{"formula": "orthorhombic Ge4SSe3", "sg": "No. 47", "xc": "r²SCAN", "lattice constant a [Å]": 3.934, "lattice constant b [Å]": 5.571, "lattice constant c [Å]": 7.871, "density [g/cm³]": 5.386, "mean distance to the nearest neighbour [Å]": 2.764}
{"formula": "monoclinic PtSnTe4", "sg": "No. 10", "xc": "PBE+D3(BJ)", "lattice constant a [Å]": 5.364, "lattice constant b [Å]": 4.133, "lattice constant c [Å]": 7.249, "density [g/cm³]": 8.518, "mean distance to the nearest neighbour [Å]": 2.769, "β of the conventional cell [°]": 90.73}
{"formula": "monoclinic CrSrBa3O6", "sg": "No. 15", "xc": "PBE+U", "lattice constant a [Å]": 10.07, "lattice constant b [Å]": 10.26, "lattice constant c [Å]": 7.186, "β of the conventional cell [°]": 91.80}
{"formula": "orthorhombic In5Y3N8", "sg": "No. 35", "case": "(001)-plane biaxial strain: -2.4%", "xc": "LDA", "lattice constant a [Å]": 6.486, "lattice constant b [Å]": 9.232, "lattice constant c [Å]": 6.657, "density [g/cm³]": 7.939, "mean distance to the nearest neighbour [Å]": 2.286, "shortest distance from N to its first shell of neighbours [Å]": 2.245}
{"formula": "monoclinic Ga2InBN4", "sg": "No. 8", "case": "pressure: 5 GPa", "xc": "GGA-PBEsol", "lattice constant a [Å]": 11.37, "lattice constant b [Å]": 3.071, "lattice constant c [Å]": 5.371, "density [g/cm³]": 6.325, "mean distance to the nearest neighbour [Å]": 1.762}
{"formula": "orthorhombic Co2Fe3", "sg": "No. 69", "xc": "GGA-PBEsol", "lattice constant a [Å]": 2.784, "lattice constant b [Å]": 3.947, "lattice constant c [Å]": 19.77, "density [g/cm³]": 8.725, "mean distance to the nearest neighbour [Å]": 2.407, "shortest distance from Fe to its first shell of neighbours [Å]": 2.406}
{"formula": "monoclinic ZrHf3S8", "sg": "No. 12", "case": "uniaxially strained by -0.8% along [001]", "xc": "PBE+D3(BJ)", "lattice constant a [Å]": 13.06, "lattice constant b [Å]": 3.620, "lattice constant c [Å]": 12.41, "density [g/cm³]": 5.673, "mean distance to the nearest neighbour [Å]": 2.537, "shortest distance from S to its first shell of neighbours [Å]": 2.533}
{"formula": "tetragonal Sn2AuCu2Ag", "sg": "No. 107", "case": "pressure: 4.5 GPa", "xc": "GGA-PBEsol", "lattice constant a [Å]": 4.038, "lattice constant c [Å]": 12.56, "density [g/cm³]": 10.86, "mean distance to the nearest neighbour [Å]": 2.641, "shortest distance from Cu to its first shell of neighbours [Å]": 2.602, "longest distance from Cu to its first shell of neighbours [Å]": 2.855}
{"formula": "rhombohedral NbTaLi2O6", "sg": "No. 148", "case": "(0001)-plane biaxial strain: +1.2%", "xc": "GGA-PBE", "lattice constant a [Å]": 5.273, "lattice constant c [Å]": 13.74, "density [g/cm³]": 5.780, "mean distance to the nearest neighbour [Å]": 2.009, "shortest distance from O to its first shell of neighbours [Å]": 1.999, "longest distance from O to its first shell of neighbours [Å]": 2.045}
{"formula": "tetragonal Au8O3S", "sg": "No. 111", "case": "(001)-plane biaxial strain: -1.6%", "xc": "GGA-PBEsol", "lattice constant a [Å]": 4.704, "lattice constant c [Å]": 10.07, "density [g/cm³]": 12.34, "mean distance to the nearest neighbour [Å]": 2.057, "shortest distance from S to its first shell of neighbours [Å]": 2.225, "longest distance from S to its first shell of neighbours [Å]": 2.225}
{"formula": "cassiterite (SnO2)", "case": "(001)-plane biaxial strain: +1.5%", "xc": "GGA-PBE", "lattice constant a [Å]": 4.893, "lattice constant c [Å]": 3.207, "density [g/cm³]": 6.520, "mean distance to the nearest neighbour [Å]": 2.087, "shortest distance from O to its first shell of neighbours [Å]": 2.087, "longest distance from O to its first shell of neighbours [Å]": 2.124, "experimental value": "unstrained SnO2 (P42/mnm): a = 4.737, c = 3.186 Å (powder, Guinier X-ray diffraction); unstrained SnO2 (cassiterite, P42/mnm): density = 6.99 g/cm³ (pure material)"}
{"formula": "hexagonal CrTaC2", "sg": "No. 187", "case": "pressure: 20 GPa", "xc": "GGA-PBE", "lattice constant a [Å]": 3.485, "lattice constant c [Å]": 4.141, "density [g/cm³]": 9.794, "mean distance to the nearest neighbour [Å]": 2.012, "shortest distance from Ta to its first shell of neighbours [Å]": 2.012, "longest distance from Ta to its first shell of neighbours [Å]": 2.071}
{"formula": "triclinic Te5Se7", "sg": "No. 1", "case": "(001)-plane biaxial strain: +2%", "xc": "GGA-PBEsol", "lattice constant a [Å]": 5.617, "lattice constant b [Å]": 8.368, "lattice constant c [Å]": 8.173, "density [g/cm³]": 5.990, "mean distance to the nearest neighbour [Å]": 2.566, "shortest distance from Se to its first shell of neighbours [Å]": 2.470}
{"formula": "HfNbSe4", "case": "sheet", "xc": "GGA-PBEsol", "lattice constant a [Å]": 3.550, "lattice constant b [Å]": 6.174, "mean distance to the nearest neighbour [Å]": 2.607, "height between the outermost atoms [Å]": 3.269}
{"formula": "orthorhombic CsB2C6", "sg": "No. 38", "case": "uniaxially strained by +0.8% along [010]", "xc": "GGA-PBE", "lattice constant a [Å]": 6.102, "lattice constant b [Å]": 5.141, "lattice constant c [Å]": 9.026, "density [g/cm³]": 2.658, "mean distance to the nearest neighbour [Å]": 1.664, "shortest distance from C to its first shell of neighbours [Å]": 1.420}
{"formula": "orthorhombic SnS", "sg": "No. 44", "case": "(010)-plane biaxial strain: +2.4%", "xc": "rev-vdW-DF2", "lattice constant a [Å]": 4.210, "lattice constant c [Å]": 4.218, "density [g/cm³]": 4.770, "experimental value": "unstrained SnS (orthorhombic, Pnma): density = 5.22 g/cm³ (298 K)"}
{"formula": "monoclinic NaKH4N2", "sg": "No. 6", "case": "pressure: 3 GPa", "xc": "LDA", "lattice constant a [Å]": 4.054, "lattice constant b [Å]": 3.368, "lattice constant c [Å]": 5.564, "density [g/cm³]": 2.061, "mean distance to the nearest neighbour [Å]": 1.393}
{"formula": "trigonal Sn3HfS7Se", "sg": "No. 156", "case": "pressure: 6 GPa", "xc": "PBE+D3(BJ)", "lattice constant a [Å]": 3.594, "lattice constant c [Å]": 21.55, "density [g/cm³]": 5.772, "mean distance to the nearest neighbour [Å]": 2.548, "shortest distance from Sn to its first shell of neighbours [Å]": 2.544, "longest distance from Sn to its first shell of neighbours [Å]": 2.645}
{"formula": "tetragonal GeScSbSe4", "sg": "No. 119", "xc": "GGA-PBEsol", "lattice constant a [Å]": 5.554, "lattice constant c [Å]": 10.94, "density [g/cm³]": 5.464, "mean distance to the nearest neighbour [Å]": 2.723, "shortest distance from Ge to its first shell of neighbours [Å]": 2.778, "longest distance from Ge to its first shell of neighbours [Å]": 2.822}
{"formula": "rhombohedral SnSi7C8", "sg": "No. 160", "xc": "GGA-PBEsol", "lattice constant a [Å]": 3.140, "lattice constant c [Å]": 61.85, "density [g/cm³]": 3.880, "mean distance to the nearest neighbour [Å]": 1.894}
{"formula": "LiNbO3-type TiMnO3", "case": "(0001)-plane biaxial strain: -0.75%", "xc": "GGA-PBEsol", "lattice constant a [Å]": 5.078, "lattice constant c [Å]": 13.94, "density [g/cm³]": 4.825, "mean distance to the nearest neighbour [Å]": 1.915, "shortest distance from Mn to its first shell of neighbours [Å]": 2.045, "longest distance from Mn to its first shell of neighbours [Å]": 2.186, "experimental value": "unstrained TiMnO3 (LiNbO3 structure (TiMnO3-II), R3c): density = 4.68 g/cm³; unstrained TiMnO3 (R3c): a = 5.205, c = 13.7 Å"}
{"formula": "hexagonal NbTaN2", "sg": "No. 187", "case": "(0001)-plane biaxial strain: -2.4%", "xc": "GGA-PBEsol", "lattice constant a [Å]": 2.857, "lattice constant c [Å]": 5.782, "density [g/cm³]": 12.26, "mean distance to the nearest neighbour [Å]": 2.193, "shortest distance from Ta to its first shell of neighbours [Å]": 2.192, "longest distance from Ta to its first shell of neighbours [Å]": 2.192}
{"formula": "rhombohedral SnHfZn2O6", "sg": "No. 146", "xc": "GGA-PBE", "lattice constant a [Å]": 5.337, "lattice constant c [Å]": 14.37, "density [g/cm³]": 7.360, "mean distance to the nearest neighbour [Å]": 2.017, "shortest distance from Zn to its first shell of neighbours [Å]": 1.991, "longest distance from Zn to its first shell of neighbours [Å]": 2.017}
{"formula": "rhombohedral Ga5Fe12Nd2", "sg": "No. 166", "xc": "GGA-PBE", "lattice constant a [Å]": 8.653, "lattice constant c [Å]": 12.69}